First-principles data

## Ti3Sn2S5Se5 (space group P3m1)
r²SCAN+D3(BJ) results
min. optical phonon freq. at Γ (imag. as negative): 14.79 cm⁻¹

## In3GaP3As (space group Pm), at 4 GPa
PBEsol results
volume per atom: 23.4 Å3/atom

## ZnAl<sub>2</sub>O<sub>4</sub> spinel, (110)-plane biaxial strain: -2%
PET-MAD-S 1.6 (machine-learned potential) results
strain energy E<sub>s</sub>: 9.709 meV per atom
⟨σ<sub>∥</sub>⟩ (tension positive): -8.417 GPa

## Ag3CeBi2 (space group P-3m1)
PBEsol results
near-Fermi-level density of states (DOS, window half-width ≈ 0.2 eV): 1.723 states/eV per atom
spin polarisation in the vicinity of the Fermi level: 92.48 %
largest single-site spin moment (m<sub>max</sub>): 0.896 μB

## H4SnNBr3 (space group R3)
GAM results
remark: doubtful
direction-averaged optical dielectric constant: 3.568
polarization-averaged long-wavelength refractive index: 1.889

## Al3P2As (space group Imm2)
GFN1-xTB (tight binding) results
bulk modulus K: 69 GPa

## cubic ordered Sr<sub>0.5</sub>Ca<sub>0.5</sub>Cd (space group Fm-3m)
r²SCAN+SOC results
ΔH<sub>f</sub>: -0.35 eV atom⁻¹

## trigonal Sc<sub>2</sub>InAlN<sub>4</sub> (space group P3m1), pressure: 8 GPa
r²SCAN results
volume per atom: 12.4 Å3/atom

## wurtzite CdS (space group P63mc)
PBEsol results
volume per atom: 24.9 Å3/atom
measured: volume = 25.12 Å³/atom (diffraction)

## monoclinic ordered Zr<sub>0.5</sub>Ti<sub>0.5</sub>Te<sub>2</sub> (space group C2/m), pressure: 3 GPa
r²SCAN+D3(BJ) results
a-axis length: 14.35 Å
lattice constant b: 3.798 Å
lattice parameter c: 6.612 Å
D<sub>calc</sub>: 6.729 g/cm3
average nearest-neighbor distance: 2.779 Å
shortest Ti–neighbor distance in the first coordination shell: 2.766 Å

## trigonal MgYGaGe<sub>2</sub> (space group P3m1)
WC results
near-Fermi-level density of states (DOS, window half-width ≈ 0.2 eV): 0.172 states/eV per atom

## orthorhombic WAu<sub>5</sub> (space group Cmmm)
PET-OMAD-S (machine-learned potential) results
min. optical phonon freq. at Γ (imag. as negative): 56.97 cm⁻¹

## trigonal TiV<sub>2</sub>WN<sub>4</sub> (space group P3m1), at the lattice parameters of TiTa<sub>2</sub>WN<sub>4</sub>
PBEsol results
remark: doubtful
resistivity ρ at 300 K: 55.4 uOhm cm

## downeyite (SeO<sub>2</sub>)
HSE06+D3(BJ) results
ΔH<sub>f</sub>: -0.66 eV atom⁻¹
measured: formation enthalpy = -225.35 kJ/mol (298 K)

## trigonal BaNaMg<sub>2</sub>In<sub>2</sub> (space group P-3m1)
HSE06 results
bulk modulus K: 27 GPa

## Ta2Pd (space group P4/nmm)
EAM (force field) results
remark: without LO-TO splitting
top zone-centre optical mode: 158 cm⁻¹

## tetragonal CuIn<sub>5</sub>S<sub>4</sub>Se<sub>4</sub> (space group P-42m)
r²SCAN results
D<sub>calc</sub>: 4.816 g/cm3
average nearest-neighbor distance: 2.484 Å
a-axis length: 5.734 Å
lattice parameter c: 11.34 Å
⟨d⟩ from the Cu site to its 4 NNs: 2.428 Å

## hexagonal BaPt<sub>5</sub> (space group P6/mmm)
r²SCAN+SOC results
ΔH<sub>f</sub>: -0.53 eV atom⁻¹

## tetragonal ordered ScTe<sub>0.5</sub>Se<sub>1.5</sub> (space group P-4m2), at the lattice parameters of Y<sub>2</sub>TeSe<sub>3</sub>
HSE06 results
calculated band gap: 0.00 eV

## orthorhombic Sr<sub>2</sub>Au (space group Cmce)
PET-MAD-S 1.6 (machine-learned potential) results
volume per atom: 41.2 Å3/atom

## monoclinic Mg<sub>6</sub>Ga<sub>3</sub>Si<sub>2</sub>Ge (space group C2)
PET-OMat-S (machine-learned potential) results
ΔH<sub>f</sub>: -0.11 eV atom⁻¹

## TaMo5 (space group P2/m), +2% uniaxial strain along [100], other dimensions held
PBEsol results
remark: doubtful: it relaxed to a cell whose proportions differ from the given one's by over 8%; without LO-TO splitting
top zone-centre optical mode: 266 cm⁻¹

## ZrAuCl6 (space group P-1), -1% biaxial strain in the (010) plane
r²SCAN+D3(BJ)-ATM results
near-Fermi-level density of states (DOS, window half-width ≈ 0.2 eV): 0.569 states/eV per atom
strain energy E<sub>s</sub>: 1.151 meV per atom
⟨σ<sub>∥</sub>⟩ (tension positive): -0.734 GPa

## monoclinic Al<sub>3</sub>GaS<sub>4</sub>Se<sub>2</sub> (space group Cm)
HSE06 results
D<sub>calc</sub>: 2.922 g/cm3
average nearest-neighbor distance: 2.293 Å
a-axis length: 12.53 Å
lattice constant b: 6.870 Å
lattice parameter c: 6.891 Å
lattice angle β of the conventional cell: 123.1 deg

## orthorhombic ZrRhPdCu (space group Pmmm)
LDA results
near-Fermi-level density of states (DOS, window half-width ≈ 0.2 eV): 0.207 states/eV per atom
mean Fermi speed: 4.053 10⁵ m/s

## tetragonal HfTa<sub>2</sub>NbC<sub>4</sub> (space group P4/mmm)
PBEsol results
min. optical phonon freq. at Γ (imag. as negative): 117.2 cm⁻¹

## tetragonal Hf<sub>2</sub>GeN<sub>4</sub> (space group I-42d), uniaxial [001] strain of +1.2%
LDA results
volume per atom: 12.4 Å3/atom

## tetragonal ordered Ta<sub>0.5</sub>Nb<sub>1.5</sub>Se (space group P4mm)
TPSS results
calculated band gap: 0.00 eV

## rhombohedral ScLiSSe (space group R3m)
LAK results
volume per atom: 21.8 Å3/atom

## Fe7Pt (space group Im-3m)
HSEsol results
near-Fermi-level density of states (DOS, window half-width ≈ 0.2 eV): 0.478 states/eV per atom
spin polarisation in the vicinity of the Fermi level: -56.08 %
C<sub>11</sub>: 167.8 GPa
C<sub>12</sub>: 246.2 GPa
C<sub>44</sub>: -26.95 GPa
largest single-site spin moment (m<sub>max</sub>): 3.120 μB

## tetragonal ordered HfTe<sub>0.25</sub>Se<sub>0.75</sub> (space group I4mm)
r²SCAN+D3(BJ) results
volume per atom: 21.1 Å3/atom

## cubic Ba<sub>4</sub>Te<sub>3</sub>O (space group Pm-3m)
PBEsol+D3(BJ) results
remark: doubtful: it includes the strain energy of another functional's geometry
mixing energy relative to BaO and BaTe in the Fm-3m structure: 330.1 meV per atom